Calculations on Mo$_{2}$N$_{3}$W [P6$_{3}$/mmc] (ε$_{biax}$ = -2.4% in the (0001) plane, all other strains zero) with r2SCAN yield a DOS near E$_{F}$ (about ±0.4 eV) of 0.427 states/eV per atom.
With r2SCAN, we obtain for CaCuP [P6$_{3}$/mmc] (+0.5% biaxial strain parallel to (0001)) a strain perpendicular to the (0001) plane of -0.353 %.
Calculations on Ga3Al3N5Sb [Cm] with PET-OMAD-S (machine-learned potential) yield an incompressibility of 127 GPa.
As measured, PtSn2 (Fm-3m) has a volume of 22.25 Å³/atom (diffraction). Calculations on fluorite-type PtSn$_{2}$ with MACE-MPA-0 (machine-learned potential) yield a volume per atom of 23.5 Å³ per atom.
Calculations on LiPSe$_{2}$ [Cc] with PBE yield a Hill shear modulus of 13.53 GPa, an isotropic Young's modulus in the Voigt–Reuss–Hill (VRH) scheme of 32.94 GPa, a ν (Hill average) of 0.217, a polycrystalline longitudinal sound velocity of 3.186 km/s and a transverse sound velocity v$_{t}$ of the polycrystalline aggregate of 1.914 km/s.
With PBEsol, we obtain for Li3Al2Bi2 [C2/m] (on the lattice of Li3In2Bi2) an average nearest-neighbour interatomic distance of 2.759 Å and a mean bond length between the Al site and its 5 nearest neighbours of 2.844 Å.
Calculations on Ge$_{2}$Mn$_{6}$Sn$_{4}$Tm [P6/mmm] with PBE yield a ΔE$_{f}$ of -0.21 eV per atom.
With LDA, we obtain for AuC$_{2}$MnO$_{6}$ [R$\bar{3}$] (at a pressure of 20 GPa) a theoretical electronic band gap of 0.00 eV.
Calculations on HfSnGe2O8 [Cmmm] with PBE yield a volume per atom of 11.3 Å³ per atom.
With MACE-MPA-0 (machine-learned potential), we obtain for WC-type CV (-2% biaxial strain parallel to (0001)) a lowest ω$_{opt}$(Γ) (< 0 if imaginary) of 505.3 cm^-1.
Calculations on C$_{5}$Si$_{4}$Sn [R3m] with GFN1-xTB (tight binding) yield a CBM effective mass of 0.60 m₀.
Calculations on LaFe3Si2 [P6/mmm] (-1.2% biaxial strain in the (0001) plane) with PBE yield a net magnetic moment μ of 0.00 μB/atom.
Calculations on Li$_{5}$O$_{5}$Ta [C2/m] ([100] axis strained by +1.6%, remaining dimensions unchanged) with PBE yield a theoretical minimum vertical band gap of 3.854 eV.
Calculations on MgHgSe2 [P3m1] with PBEsol yield a lowest ω$_{opt}$(Γ) (< 0 if imaginary) of 31.14 cm^-1.
Calculations on As$_{6}$Ga$_{5}$In [P3m1] with GFN1-xTB (tight binding) yield a lowest ω$_{opt}$(Γ) (< 0 if imaginary) of 23.41 cm^-1.
Calculations on Lu$_{4}$O$_{12}$Ti$_{3}$ [R$\bar{3}$] with PBE yield an elastic tensor component C$_{13}$ of 99.30 GPa, an elastic tensor component C$_{33}$ of 171.7 GPa and an elastic tensor component C$_{44}$ of 101.8 GPa.
With PET-OMat-S (machine-learned potential), we obtain for Cu$_{2}$Mn$_{3}$PtSb$_{3}$ [P3m1] a volume per atom of 19.5 Å³ per atom.
Calculations on GeIn$_{2}$STe$_{3}$ [R3m] with LDA yield a DOS near E$_{F}$ (about ±0.2 eV) of 0.222 states/eV per atom, a Hill shear modulus of 22.23 GPa, an isotropic Young's modulus in the Voigt–Reuss–Hill (VRH) scheme of 57.09 GPa, an elastic tensor component C$_{11}$ of 94.35 GPa, an elastic tensor component C$_{12}$ of 34.95 GPa and an elastic tensor component C$_{13}$ of 27.97 GPa.
Calculations on B$_{6}$N$_{5}$P [Cm] (ε$_{biax}$ = +2.4% in the (001) plane, all other strains zero) with GFN1-xTB (tight binding) yield a hole effective mass m$_{h}$* harmonically averaged over directions of 0.612 m₀, a strain energy per atom of 19.28 meV atom⁻¹ and an avg. in-plane stress (+ = tension) of 17.59 GPa.
Experimentally, unstrained Cl3CsTl (perovskite) has an optical gap of 2.5 eV (approximate value). Calculations on Cl$_{3}$CsTl [Fm$\bar{3}$m] (-2% uniaxial strain parallel to [111]) with HSE06@PBE yield a theoretical electronic band gap of 1.64 eV.
Calculations on cotunnite-type CaH$_{2}$ [Pnma] with LDA yield a theoretical minimum vertical band gap of 3.461 eV.
Calculations on Au$_{2}$Ga [I4/mmm] with r2SCAN yield a ρ$_{calc}$ of 15.03 g/cm³, an average nearest-neighbour interatomic distance of 2.787 Å, a cell length a of 3.400 Å, a c of 8.862 Å and a mean bond length between the Ga site and its 14 nearest neighbours of 2.996 Å.
With LDA, we obtain for Cu$_{3}$LiNi$_{3}$Sn [Amm2] (remark: doubtful: it includes the strain energy of another functional's geometry) a ΔE$_{f}$ of -0.06 eV per atom.
With PBEsol, we obtain for CoNiCu [I4mm] (+2% biaxial strain in the (100) plane) (remark: doubtful) a strain energy per atom of 10.09 meV atom⁻¹.